Simulation summary

## B2 CoGa (Pm-3m), +3% biaxial strain in the (110) plane
PBEsol results
calculated band gap Eg: 0.00 eV

## β-NaFeO2-type zinc germanium dinitride, biaxially strained by -1.5% in the (100) plane
B3LYP results
calculated band gap Eg: 3.55 eV
lab value: unstrained ZnGeN2 (Pna21): band gap 3.2 eV (powder, diffuse reflectance at room temperature)

## beta-trisilicon tetranitride (P6_3/m, hexagonal), +1.6% biaxial strain in (11-20), no Poisson relaxation
HSE06@PBE results
calculated band gap Eg: 5.52 eV
lab value: unstrained Si3N4 (amorphous): band gap 5.0 eV (approximate value)

## α-lithium aluminium oxide, -1.5% [0001] uniaxial strain, lateral dimensions fixed
HSE06@PBE results
calculated band gap Eg: 8.09 eV

## β-elemental tin (I4_1/amd, tetragonal)
PBE+D3 results
calculated band gap Eg: 0.00 eV
lab value: band gap 0 eV (a metal, no gap)

## cubic perovskite KMgF3 (Pm-3m), -0.5% biaxial strain in the (110) plane
HSE06@PBE results
calculated band gap Eg: 9.23 eV

## ordered Cd0.5Zn0.5S (R3m, rhombohedral)
HSE06@PBE results
calculated band gap Eg: 2.21 eV

## CdCaCl4, sheet
LDA (VWN)+SOC results
calculated band gap Eg: 3.77 eV

## silver orthothioarsenite (Ag3AsS3) (R3c, rhombohedral), -3.6% biaxial strain in (0001), no Poisson relaxation
r²SCAN results
calculated band gap Eg: 0.98 eV
lab value: unstrained Ag3AsS3 (R3c): optical gap 2.01 eV (with the transitions taken as indirect, at an unstated temperature, from a Tauc plot)

## smithsonite (zinc(II) carbonate) (R-3c, rhombohedral)
PBEsol results
calculated band gap Eg: 3.61 eV

## ordered In0.5Ga0.5N (P3m1, trigonal)
GW (G0W0@PBE) results
calculated band gap Eg: 0.97 eV
lab value: In0.5Ga0.5N (alloy, wurtzite, P63mc): band gap 1.75 eV (film, 295 K, optical absorption)

## Bi3ScSe3Te3, sheet
HSE06 results
calculated band gap Eg: 1.22 eV